First-principles data

ScZrLiZn in P4mm; MACE-MPA-0 (machine-learned potential) (remark: doubtful: it relaxed to a cell whose proportions differ from the given one's by over 8%); lowest optical phonon at the zone centre (negative if imaginary) 114.6 cm⁻¹
niobium in Im-3m, -1% biaxial strain in the (001) plane; PBEsol; density of states within about 0.2 eV of the Fermi level 1.494 states/eV per atom; mean Fermi velocity 5.707 10⁵ m/s; Drude plasma energy (mean over directions) 9.507 eV; Drude plasma energy (in the basal plane) 9.557 eV; Drude plasma energy (along c) 9.405 eV; resistivity times mean free path, ρλ (mean over directions) 3.797 10⁻¹⁶ Ω m² [measured: unstrained Nb (Im-3m): plasma energy = 7.21 eV (from infrared Drude fit, optical), plasma energy = 7.91 eV (from infrared Drude fit, optical), product of resistivity and mean free path = 3.72 10⁻¹⁶ Ω m² (the material constant of Mayadas et al.)]
Sb4O7 in P-1; r2SCAN (remark: without LO-TO splitting); highest zone-center phonon 776 cm-1
TiAg2Sb in P4/mmm; r2SCAN; formation energy -0.09 eV/atom
IrCu7 in P4/mmm; N12; volume 11.9 Å³/atom
niobium monoxide in Pm-3m; r2SCAN; volume 12.5 Å³/atom [measured: volume = 12.44 Å³/atom (diffraction)]
ZnSnBi2 in R3m; LDA; density of states within about 0.2 eV of the Fermi level 0.150 states/eV per atom; mean Fermi velocity 6.121 10⁵ m/s; shear modulus (Hill average) 16.59 GPa; Young's modulus (Hill average) 44.04 GPa; elastic constant C11 72.67 GPa; elastic constant C12 37.20 GPa
CoBiS in Pmn21; TM; volume 17.8 Å³/atom
Hf2CN4 in P-3m1; BEEF-vdW; lowest optical phonon at the zone centre (negative if imaginary) 112.4 cm⁻¹
CoAuSn4 in P4/mmm; PBEsol; density of states within about 0.2 eV of the Fermi level 0.469 states/eV per atom; shear modulus (Hill average) 24.77 GPa; Young's modulus (Hill average) 68.00 GPa; elastic constant C11 125.0 GPa; elastic constant C12 78.31 GPa; elastic constant C13 66.79 GPa
Zr3MnO in Pm-3m; r²SCAN+rVV10; magnetic moment 0.56 μB/atom
ZrAg5 in P-62m; HSE06; volume 18.2 Å³/atom
NiAs-type scandium monotelluride, +2% biaxial strain in the (11-20) plane; HSE06; density of states within about 0.2 eV of the Fermi level 0.545 states/eV per atom; mean Fermi velocity 4.613 10⁵ m/s; energy relative to the unstrained cell 7.898 meV/atom; mean in-plane stress, positive in tension 2.394 GPa
TaVTi4Ga2 in I4/mmm; r2SCAN; lattice constant a 5.980 Å; lattice constant c 7.165 Å; density 7.295 g/cm³; mean distance to the nearest neighbour 2.771 Å; shortest distance from Ga to its first shell of neighbours 2.771 Å; longest distance from Ga to its first shell of neighbours 2.990 Å
AlSiCN in P3m1; r2SCAN (remark: without LO-TO splitting); highest zone-center phonon 802 cm-1
MnCoSi4 in P4/mmm; HSE06; density of states within about 0.2 eV of the Fermi level 0.216 states/eV per atom; spin polarisation near the Fermi level -55.04 %; elastic constant C11 148.8 GPa; elastic constant C12 280.9 GPa; elastic constant C13 104.1 GPa; elastic constant C33 446.7 GPa
Mg3BN3 in P4/mmm, +1% uniaxial strain along [001]; WC; theoretical band gap 0.35 eV
Cs3Ag3Sb2 in R-3m; r2SCAN; lattice constant a 6.711 Å; lattice constant c 23.23 Å; density 5.311 g/cm³; mean distance to the nearest neighbour 3.190 Å
Zn2Cd2SSe2Te in Cm; LDA (remark: doubtful: it includes the strain energy of another functional's geometry); energy of mixing from Zn4SSe2Te and Cd4SSe2Te in the Cm structure 13.68 meV/atom
FrCsRb2Pt2H4 in Amm2; PBEsol; electron effective mass 0.41 m_e
In4AlPAs4 in Imm2, at 3 GPa; DD-PBE0; theoretical smallest direct gap 0.932 eV
Ba2CaSiO5 in P-42m; TM; electron effective mass 0.41 m_e
CaMgAuAl in Cmc21; optB88-vdW; theoretical band gap 0.00 eV
monocalcium aluminate in P21/m; r²SCAN+D3(BJ); formation energy -3.38 eV/atom [measured: CaAl2O4 (P21/c): formation enthalpy = -2326.3 kJ/mol (298.15 K)]
ZrPtSi2 in R-3m; SG4; density of states within about 0.2 eV of the Fermi level 0.239 states/eV per atom; mean Fermi velocity 6.019 10⁵ m/s; Drude plasma energy (mean over directions) 3.964 eV; Drude plasma energy (in the basal plane) 3.833 eV; Drude plasma energy (along c) 4.214 eV; resistivity times mean free path, ρλ (mean over directions) 21.02 10⁻¹⁶ Ω m²
BaAgZnAs2 in I-4m2; SevenNet-l3i5 (machine-learned potential); volume 24.0 Å³/atom
ZnSn4SeTe4 in I4mm; HSE06; formation energy -0.26 eV/atom
AlBAs2 in P-4m2, -1.5% biaxial strain in the (001) plane; r2SCAN (remark: without LO-TO splitting); highest zone-center phonon 644 cm-1
TiPdCu2 in Pmmn, on the lattice of TiPdAu2; SCAN; density of states within about 0.2 eV of the Fermi level 0.657 states/eV per atom
In4AlSb5 in I-4m2; r2SCAN; electron effective mass 0.02 m_e
Sc7GaN8 in I4/mmm; r2SCAN; formation energy -1.92 eV/atom
wurtzite indium nitride, -2.4% uniaxial strain along [11-20]; GFN1-xTB (tight binding); lowest optical phonon at the zone centre (negative if imaginary) 67.78 cm⁻¹